[HSE06+D3(BJ)] C10H8N2S (P-1, triclinic), at p = 3 GPa: cell volume per atom = 8.7 Å³/atom; vs experiment: C10H8N2S (P-1) at ambient pressure: volume = 10.49 Å³/atom (120 K, diffraction)